Computed values

At the SevenNet-l3i5 (machine-learned potential) level, Cs2YAgF6(110) (Fm-3m, no. 225) (t_film = 10.0 Å) shows a specific surface energy of 0.2 J/m^2.
According to DFT (LDA), a neutral O vacancy defect (next to 1 Ga and 2 Ge) in α-Ga4GeO8 (26-site supercell, all Δμ = 0 relative to the elemental phases) (remark: doubtful: it includes the strain energy of another functional's geometry) has an E_f of 4.7 eV.
At the SCAN level, WMoS2Se2 (P-6m2, no. 187) shows a calculated largest Eg near the Fermi energy of 0.965 eV and a calculated energy gap between occupied and unoccupied states of 0.965 eV. Experimentally, WMoS2Se2 (alloy, P63/mmc) has an optical gap of 1.74 eV (nanostructure, UV-Vis absorbance).
According to DFT-PBEsol, Al-site Ga in ordered Sc0.5Al0.5N (R-3m, no. 166) (1/7 substitution) has a substitution energy of 2.3 eV.
At the DFT (LDA) level, rock-salt TaC(110) (Fm-3m, no. 225) (t_film = 9.4 Å) shows a mean density of states in a window of roughly ±0.2 eV centred on EF of 0.372 states/eV per atom.
At the DFT-PBE level, neutral interstitial Si in Co3NiSi8 (Cmmm, no. 65) (24-atom supercell) shows a mean density of states in a window of roughly ±0.4 eV centred on EF of 0.242 states/eV per atom.
According to DFT-r2SCAN, ordered Zr0.25Ti0.75O2 (Cm, no. 8) has a calculated largest Eg near the Fermi energy of 2.710 eV and a calculated energy gap between occupied and unoccupied states of 2.710 eV.
At the DFT-PBE level, neutral interstitial Li in GaN (+4.5% biaxial strain in the (0001) plane, 36-atom supercell) shows a calculated largest Eg near the Fermi energy of 1.104 eV and a calculated energy gap between occupied and unoccupied states of 0.000 eV. As measured, undoped GaN (wurtzite, P63mc) has a band gap of 3.4 eV (optical).
According to DFT-HSE06, M'-LuTaO4 has a calculated energy gap of 5.7 eV.
According to DFT-HSE06, N-site Si (next to 6 Al) in ordered Sc0.25Al0.75N (Pm-3m, no. 221) (1/16 substitution) (remark: doubtful) has a calculated largest Eg near the Fermi energy of 1.015 eV.
At the DFT-r2SCAN level, HfZrVN3 (P-3m1, no. 164) shows a mean density of states in a window of roughly ±0.4 eV centred on EF of 0.522 states/eV per atom.
According to DFT (LDA), Na4OBr2(001) (I4/mmm, no. 139) (t_film = 14.5 Å) has a specific surface energy of 0.2 J/m^2.